Simulation summary

| compound | space group | system | observed | functional | remark | result |
|---|---|---|---|---|---|---|
| Cu6Ir3Pt | P-6m2 | - | - | PBEsol | - | electronic DOS in a window of about ±0.2 eV centered on the Fermi energy 0.941 states/eV per atom |
| Cr3C2N | P-62m | - | - | SCAN | doubtful | electronic DOS in a window of about ±0.2 eV centered on the Fermi energy 0.383 states/eV per atom |
| PdPt5 | P-6m2 | - | - | LAK | - | electronic DOS in a window of about ±0.2 eV centered on the Fermi energy 1.719 states/eV per atom |
| Si2TiZr | Pmc21 | - | - | PBEsol | - | electronic DOS in a window of about ±0.2 eV centered on the Fermi energy 0.291 states/eV per atom |
| NbSe4W | - | sheet, biaxially strained in plane by +1.5% | - | r2SCAN | - | electronic DOS in a window of about ±0.2 eV centered on the Fermi energy 0.478 states/eV per atom |
| CPtSiSn | P3m1 | - | - | LDA | - | electronic DOS in a window of about ±0.2 eV centered on the Fermi energy 0.291 states/eV per atom |
| AgCo2Cu2 | C2/m | +2% strain along the [001] axis, no transverse cell relaxation | - | PBEsol | - | electronic DOS in a window of about ±0.2 eV centered on the Fermi energy 0.942 states/eV per atom; degree of spin polarisation around EF -66.31 %; maximum spin magnetic moment on a single atom 1.643 μB; E_strain 2.819 meV per atom; axial stress under uniaxial loading (tensile positive) 4.029 GPa |
| CdSSeSn | P4/mmm | lattice parameters set to PbSnSSe values | - | MS2 | - | electronic DOS in a window of about ±0.2 eV centered on the Fermi energy 0.169 states/eV per atom; mean Fermi velocity ⟨vF⟩ 6.644 10⁵ m/s |
| C3NTi4 | R-3m | (0001)-plane biaxial strain: +0.75% | - | AM05 | - | electronic DOS in a window of about ±0.2 eV centered on the Fermi energy 0.200 states/eV per atom; E_strain 1.980 meV per atom; mean in-plane stress (negative in compression) 4.486 GPa |
| L12 TaCo3 | Pm-3m | +0.75% biaxial strain in the (110) plane | - | optB88-vdW | - | electronic DOS in a window of about ±0.2 eV centered on the Fermi energy 1.046 states/eV per atom; mean Fermi velocity ⟨vF⟩ 2.467 10⁵ m/s; E_strain 1.635 meV per atom; mean in-plane stress (negative in compression) 2.961 GPa |
| MoS3TeZr | P3m1 | - | - | PBE+D3(BJ) | - | electronic DOS in a window of about ±0.2 eV centered on the Fermi energy 0.623 states/eV per atom |
| Ti2Ta2NbNi5 | P4/mmm | on the lattice of Ti2Ta2NbRu5 | - | PBE | - | electronic DOS in a window of about ±0.2 eV centered on the Fermi energy 1.458 states/eV per atom |
| GaMg3P | Pm-3m | - | - | PBE | - | electronic DOS in a window of about ±0.2 eV centered on the Fermi energy 0.550 states/eV per atom; shear modulus (VRH average) 19.05 GPa; polycrystalline Young's modulus (Hill) 49.42 GPa; elastic stiffness constant C11 83.76 GPa; elastic stiffness constant C12 18.97 GPa; elastic stiffness constant C44 13.16 GPa |
| MoN2W | P3m1 | - | - | RPBE | - | electronic DOS in a window of about ±0.2 eV centered on the Fermi energy 0.655 states/eV per atom; mean Fermi velocity ⟨vF⟩ 3.139 10⁵ m/s |
| ZnSiN2 | P-6m2 | - | - | PBE | doubtful | electronic DOS in a window of about ±0.2 eV centered on the Fermi energy 0.105 states/eV per atom |
| Ga3PSb2 | P3m1 | - | - | PBE | - | electronic DOS in a window of about ±0.2 eV centered on the Fermi energy 0.055 states/eV per atom |
| TiW | P21/m | (001)-plane biaxial strain: +1.5% | - | PBEsol | - | electronic DOS in a window of about ±0.2 eV centered on the Fermi energy 1.161 states/eV per atom; mean Fermi velocity ⟨vF⟩ 3.323 10⁵ m/s; E_strain 5.683 meV per atom; mean in-plane stress (negative in compression) 3.822 GPa |
| WC-type NbN | P-6m2 | -2.4% biaxial strain in the (0001) plane, other dimensions held | - | PW91 | - | electronic DOS in a window of about ±0.2 eV centered on the Fermi energy 0.105 states/eV per atom |
| 2H-Ag | - | - | Ag (Fm-3m): plasma energy 9.2 eV (Drude fit with constant interband permittivity), plasma energy 9.2 eV (optical constants), plasma energy 9.01 eV | PBEsol | - | electronic DOS in a window of about ±0.2 eV centered on the Fermi energy 0.279 states/eV per atom; mean Fermi velocity ⟨vF⟩ 13.37 10⁵ m/s; Drude plasma energy ħω_p averaged over directions 9.105 eV; free-carrier plasma energy in the ab plane 9.126 eV; intraband plasma energy for polarisation parallel to the c axis 9.064 eV; direction-averaged resistivity scaling figure of merit (ρ0λ) 8.230 10⁻¹⁶ Ω m² |
| CGeSiSn | Pmm2 | - | - | TPSS | - | electronic DOS in a window of about ±0.2 eV centered on the Fermi energy 0.304 states/eV per atom; mean Fermi velocity ⟨vF⟩ 7.905 10⁵ m/s |
| Co2FeNi4Zn | Pmm2 | - | - | PBEsol | - | electronic DOS in a window of about ±0.2 eV centered on the Fermi energy 0.873 states/eV per atom; degree of spin polarisation around EF -57.70 %; maximum spin magnetic moment on a single atom 2.655 μB |
| Bi2Te3-type In2Te3 | - | - | - | PBE+D3(BJ) | - | electronic DOS in a window of about ±0.2 eV centered on the Fermi energy 0.264 states/eV per atom |
| L10 CoPt | - | - | ordered moment 1.7 μB (for Co, on a powder) | PBE | - | electronic DOS in a window of about ±0.2 eV centered on the Fermi energy 1.179 states/eV per atom; mean Fermi velocity ⟨vF⟩ 3.609 10⁵ m/s; degree of spin polarisation around EF -67.08 %; maximum spin magnetic moment on a single atom 1.917 μB |
| Mg6SbSn | Amm2 | - | - | rSCAN | doubtful | electronic DOS in a window of about ±0.2 eV centered on the Fermi energy 0.388 states/eV per atom |
| AgHg | P213 | - | - | rev-vdW-DF2 | - | electronic DOS in a window of about ±0.2 eV centered on the Fermi energy 0.274 states/eV per atom |
| Ta3Ga | Pm-3n | - | - | MS2 | - | electronic DOS in a window of about ±0.2 eV centered on the Fermi energy 1.376 states/eV per atom |
| Ba4BiSb | I4mm | (001)-plane biaxial strain: -2.4% | - | r2SCAN+D3(BJ) | - | electronic DOS in a window of about ±0.2 eV centered on the Fermi energy 0.515 states/eV per atom |
| Co2ZrSi2 | I4/mmm | - | - | RPBE | - | electronic DOS in a window of about ±0.2 eV centered on the Fermi energy 0.531 states/eV per atom |
| HfO6Pb2Ru | P4/mmm | external pressure of 3 GPa | - | PBE | - | electronic DOS in a window of about ±0.2 eV centered on the Fermi energy 0.319 states/eV per atom; degree of spin polarisation around EF -24.99 %; maximum spin magnetic moment on a single atom 0.918 μB |
| ZrSiTe | P4/nmm | - | - | r2SCAN | doubtful: it relaxed to a cell whose proportions differ from the given one's by over 8% | electronic DOS in a window of about ±0.2 eV centered on the Fermi energy 0.241 states/eV per atom; shear modulus (VRH average) 34.97 GPa; polycrystalline Young's modulus (Hill) 82.26 GPa; elastic stiffness constant C11 178.2 GPa; elastic stiffness constant C12 32.84 GPa; elastic stiffness constant C13 18.25 GPa |
| FeMnNi6 | P4/mmm | under biaxial strain of +2% in the (001) plane, other dimensions fixed | - | PBE | - | electronic DOS in a window of about ±0.2 eV centered on the Fermi energy 0.724 states/eV per atom; degree of spin polarisation around EF -46.29 %; maximum spin magnetic moment on a single atom 3.440 μB; E_strain 10.57 meV per atom; mean in-plane stress (negative in compression) 7.215 GPa |
| BiPd | P63/mmc | - | - | PBE | - | electronic DOS in a window of about ±0.2 eV centered on the Fermi energy 0.501 states/eV per atom; Drude plasma energy ħω_p averaged over directions 6.763 eV; free-carrier plasma energy in the ab plane 6.974 eV; intraband plasma energy for polarisation parallel to the c axis 6.320 eV; direction-averaged resistivity scaling figure of merit (ρ0λ) 10.41 10⁻¹⁶ Ω m²; ρ0λ within the basal plane 9.941 10⁻¹⁶ Ω m² |